| Compound | Symmetry | Case | experiment | Functional | Remark | Result |
|---|---|---|---|---|---|---|
| tetragonal ScHf3Al12 | P4mm, #99 | under uniaxial strain of -2% in the [001] direction | - | SevenNet-l3i5 (machine-learned potential) | - | energy relative to the unstrained structure 2.133 meV per atom; axial stress under uniaxial loading (tensile positive) -1.945 GPa |
| rhombohedral Sc2O3 | R-3c, #167 | under 10 GPa | Sc2O3 (Ia-3) at ambient pressure: volume 11.96 Å³/atom (diffraction) | DFT (PBE) | - | V/N 11.3 Å3/atom |
| tetragonal ordered Ni3Ga0.5Al0.5 | P4/mmm, #123 | (001) in-plane biaxial strain of +3% | - | DFT (PBEsol) | - | cell parameter a 3.629 Å; length of lattice vector c 6.765 Å; theoretical density 8.367 g/cm³; mean NN distance 2.480 Å; shortest Ga nearest-neighbour distance 2.480 Å; longest Ga bond length in the first coordination shell 2.566 Å |
| kesterite Cu2ZnSnSe4 | I-4, #82 | - | band gap 1.0 eV (tetragonal) | r2SCAN meta-GGA | doubtful: the gap is so narrow that the bands may be crossed or inverted | calculated lowest direct band-gap energy E_dir 0.084 eV |
| cubic Si3N4 | I-43d, #220 | fixed Ge3N4 cell | unstrained Si3N4 (P63/m): highest zone-centre phonon 1047 cm⁻¹ (Raman) | SevenNet-0+D3(BJ) (machine-learned potential) | without LO-TO splitting | maximum zone-center phonon frequency (no LO-TO splitting) 717 cm^-1 |
| trigonal CoIrAgCu | P3m1, #156 | fixed RuIrAgCu cell | - | DFT (PBE) | - | orientationally averaged ρλ figure of merit 8.408 10⁻¹⁶ Ω m²; resistivity–mean free path product in the basal plane 7.016 10⁻¹⁶ Ω m²; c-axis resistivity–mean free path product 13.94 10⁻¹⁶ Ω m² |
| zincblende InN | - | - | InN (P63mc): Vickers hardness 11.2 GPa, Debye temperature 660 K (298 K) | GFN1-xTB (tight binding) | - | empirically estimated Vickers hardness 4.655 GPa; longitudinal wave velocity of the polycrystalline aggregate 4.393 km s⁻¹; transverse wave speed cT in a polycrystalline solid 2.240 km s⁻¹; ΘD (elastic) 288.3 K |
| cubic Laves phase MgZn2 | - | - | - | DFT (PBEsol) | without LO-TO splitting | maximum zone-center phonon frequency (no LO-TO splitting) 281 cm^-1 |
| hexagonal NbWSe4 | P-6m2, #187 | - | - | r2SCAN meta-GGA | doubtful: it includes the strain energy of another functional's geometry | heat of formation -0.77 eV atom⁻¹ |
| SnSi7 | P-43m | +1% uniaxial strain along [110] | - | GW (G0W0 from PBE) | - | calculated Eg 0.60 eV |
| trigonal HfVSe4 | P-3m1, #164 | (0001) in-plane biaxial strain of +2% | - | PBE+D3(BJ) | - | net magnetic moment μ 0.18 Bohr magnetons per atom |
| trigonal ordered Hg0.5Zn0.5S | P3m1, #156 | under uniaxial strain of -1.5% in the [11-20] direction | - | DFT (PBEsol) | - | lowest optical phonon frequency at Γ (imaginary shown as negative) 38.20 cm^-1 |
| cubic VO | - | - | - | PET-MAD-S 1.6 (machine-learned potential) | not the ground state; without LO-TO splitting | maximum zone-center phonon frequency (no LO-TO splitting) 257 cm^-1 |
| Al2NP | P3m1 | on the lattice of Ga2NP | - | B3LYP | - | calculated lowest direct band-gap energy E_dir 0.864 eV |
| rhombohedral ordered GaP0.5Sb0.5 | R3m, #160 | - | - | DFT (PBEsol) | - | V/N 24.2 Å3/atom |
| rhombohedral CoPd | R-3m, #166 | (10-10) in-plane biaxial strain of -1.5% | unstrained CoPd (phase not stated): saturation moment per atom 1.16 μB | DFT (PBE) | - | net magnetic moment μ 1.09 Bohr magnetons per atom |
| MoSeTe | P-6m2 | - | - | r2SCAN meta-GGA | doubtful | harmonic average of the effective mass of holes over crystal directions 0.920 m₀ |
| 4H-Ag | P63/mmc, #194 | [0001]–[11-20] shear strain: +3% | - | r2SCAN meta-GGA | - | Fermi velocity averaged over the Fermi surface 13.90 10⁵ m/s; energy relative to the unstrained structure 0.939 meV per atom; shear stress 0.585 GPa |
| trigonal HfSiGe2 | P3m1, #156 | - | - | PET-OMAD-S (machine-learned potential) | doubtful: it relaxed to a cell whose proportions differ from the given one's by over 8% | heat of formation 0.30 eV atom⁻¹ |
| Pb2ZrTiO6 | Pmm2 | - | - | DFT (PBEsol) | without LO-TO splitting | maximum zone-center phonon frequency (no LO-TO splitting) 714 cm^-1 |
| CuZr | Pm-3m | - | - | DFT-LDA | - | DOS within ~0.2 eV of EF 1.415 states/eV per atom; Fermi velocity averaged over the Fermi surface 2.849 10⁵ m/s |
| Ti4Si3Ge | P2/m | - | - | revPBE | - | V/N 15.4 Å3/atom |
| Ni3Al | Pm-3m | on the lattice of Ni3Sb | unstrained Ni3Al (Pm-3m): saturation moment per atom 0.0563 μB (magnetization measurement) | r2SCAN meta-GGA | - | net magnetic moment μ 0.24 Bohr magnetons per atom |
| trigonal InCuSnBi | P3m1, #156 | - | - | PET-OMat-S (machine-learned potential) | - | G_VRH 8.88 GPa; Young's modulus (Voigt–Reuss–Hill average) 24.75 GPa; C11 56.76 GPa; C12 36.50 GPa; C13 35.61 GPa; C33 36.55 GPa |